Simulation summary

When Bi2NiCs2 (Cmcm) is calculated with PET-OMat-S (machine-learned potential), the Hill-averaged shear modulus GH is 4.33 GPa, the Hill-averaged Young's modulus is 11.58 GPa, the Voigt-Reuss-Hill Poisson ratio ν_VRH is 0.338, the polycrystalline longitudinal elastic wave velocity vl is 1.724 km s⁻¹, the isotropic aggregate VS is 0.853 km s⁻¹ and the Debye characteristic temperature from elastic data is 82.35 K.
When Cu2BaSi (P6_3/mmc) is calculated with PBEsol, the mean density of states in a window of roughly ±0.2 eV centred on EF is 0.398 states/eV per atom.
We ran r2SCAN on Bi2UO6 (P-3m1) (+3% biaxial strain in the (0001) plane) and found that its lowest Γ-point phonon frequency excluding acoustic modes (imaginary reported as negative) is 57.33 1/cm, its average high-frequency dielectric constant is 7.036, its long-wavelength refractive index n∞ averaged over polarisation directions is 2.653 and its refractive index difference ne − no is -0.084.
When monoclinic HfO2 (P2_1/c) (-2.25% biaxial strain in the (001) plane, other dimensions held) is calculated with PBEsol, the average nearest-neighbor distance ⟨dNN⟩ is 2.035 Å, the minimum distance from Hf to its nearest neighbors is 2.006 Å and the longest Hf–neighbour distance in the first coordination sphere is 2.193 Å.
When In6BSb7 (R3) is calculated with SevenNet-0+D3(BJ) (machine-learned potential) (remark: without LO-TO splitting), the highest-frequency Γ mode without LO–TO splitting is 480 1/cm.
We ran r2SCAN on In3Ni8Ag (R3m) (at 2.5 GPa) and found that its mean density of states in a window of roughly ±0.4 eV centred on EF is 1.016 states/eV per atom.
When ordered BCl0.5Br2.5 (Pm) is calculated with evGW0@r²SCAN, the calculated minimum vertical band gap is 7.601 eV.
When Pb2SrTe3 (P-3m1) is calculated with LDA, the bulk modulus B is 46 GPa.
When AlNiLa2O6 (R-3) is calculated with r²SCAN+rVV10, the mean density of states in a window of roughly ±0.2 eV centred on EF is 0.287 states/eV per atom, the spin polarisation in the vicinity of the Fermi level is 100 % and the maximum site-projected spin moment is 0.987 μB.
We ran r2SCAN on LiNbO3-type MnTiO3 (-1.6% biaxial strain in the (0001) plane) and found that its mean atomic volume is 10.5 A^3/atom. Measurements on unstrained MnTiO3 (R-3) find a volume of 10.89 Å³/atom (diffraction).
We ran PBEsol on YRuIr (Imma) (-2.4% biaxial strain in the (001) plane) (remark: doubtful: the average over energy may be far from the value at the Fermi level itself, and can even change the other way) and found that its mean density of states in a window of roughly ±0.2 eV centred on EF is 0.937 states/eV per atom.
When SnMn3Ge2 (P6/mmm) is calculated with PBEsol, the calculated bandgap is 0.00 eV.
We ran PET-OMAD-S+D3(BJ) (machine-learned potential) on Ga5Al3TeSe7 (P3m1) (at 1.5 GPa) and found that its mean atomic volume is 22.8 A^3/atom.
We ran PET-MAD-S 1.6 (machine-learned potential) on Ga3In3PSb5 (Pm) and found that its mean atomic volume is 30.3 A^3/atom.
When Al5InAs4Sb2 (P3m1) is calculated with PET-OMAD-S (machine-learned potential), the formation energy is -0.26 eV/atom.
We ran PBEsol on MoCd6 (Fm-3m) and found that its mean atomic volume is 20.9 A^3/atom.
We ran r2SCAN on HP-Bi2O3 and found that its calculated minimum vertical band gap is 2.051 eV. Experiment gives Bi2O3 (β, tetragonal, P-421c) a band gap of 2.58 eV.
We ran HSE06 on HfAl2MgO6 (R3) and found that its mean atomic volume is 9.7 A^3/atom.
We ran r2SCAN on Ge5Se7 (C2/m) (+3% uniaxial strain along [100], other dimensions held) and found that its E_strained − E_unstrained is 2.761 meV per atom and its tension-positive uniaxial stress is 1.289 GPa.
We ran r²SCAN+D4 on H3PO4 (Cm) (at 2 GPa) and found that its calculated bandgap is 6.72 eV.
We ran MACE-MPA-0+D3(BJ) (machine-learned potential) on C4H9PO4Se (Pc) and found that its formation energy is -0.56 eV/atom.
We ran SevenNet-0 (machine-learned potential) on AgCuNi12Rh2 (Cmmm) (remark: without LO-TO splitting) and found that its highest-frequency Γ mode without LO–TO splitting is 274 1/cm.
We ran r²SCAN+rVV10 on MnSe2 (P-3m1) (spins parallel) and found that its mean density of states in a window of roughly ±0.4 eV centred on EF is 0.291 states/eV per atom, its spin polarisation in the vicinity of the Fermi level is 76.78 % and its maximum site-projected spin moment is 3.433 μB. Experiment gives MnSe2 (pyrite, Pa-3) an ordered moment of 5 μB (for Mn).
We ran r2SCAN on double perovskite TaYSr2O6 (at 8 GPa) and found that its lattice parameter along the a axis is 5.726 Å, its b lattice parameter is 5.795 Å, its cell length c is 9.926 Å, its density ρ is 6.666 g cm⁻³, its average nearest-neighbor distance ⟨dNN⟩ is 2.100 Å and its minimum distance from Sr to its nearest neighbors is 2.460 Å.